DFT results

Co3NiSi4 (space group R3, no. 146), +0.75% biaxial strain in the (0001) plane / PBEsol / volume 11 Å³/atom
Cu / PBEsol / volume 11 Å³/atom; vs observed: volume 11.83 Å³/atom (diffraction)
NaLiAu2Ge2 (space group Imm2, no. 44), +1.6% biaxial strain in the (100) plane / PET-OMat-S (machine-learned potential) / volume 20 Å³/atom
rutile-type IrO2, +1% uniaxial strain along [001] / LDA / volume 10 Å³/atom; vs observed: unstrained IrO2 (P42/mnm): volume 10.68 Å³/atom (diffraction)
Ir3NiSi8 (space group Pmmm, no. 47) / PBE / volume 15 Å³/atom
CaS2 (space group I4/mmm, no. 139) / MACE-MPA-0 (machine-learned potential) / volume 25 Å³/atom
rutile MoO2 (space group P42/mnm) / revPBE (remark: doubtful: the cells may be in different spin or electronic states, so their differences needn't come from the stated change) / volume 12 Å³/atom; vs observed: volume 11.02 Å³/atom (diffraction)
WPtS2Se2 (space group C2/m), at 1 GPa / r2SCAN+rVV10 / volume 20 Å³/atom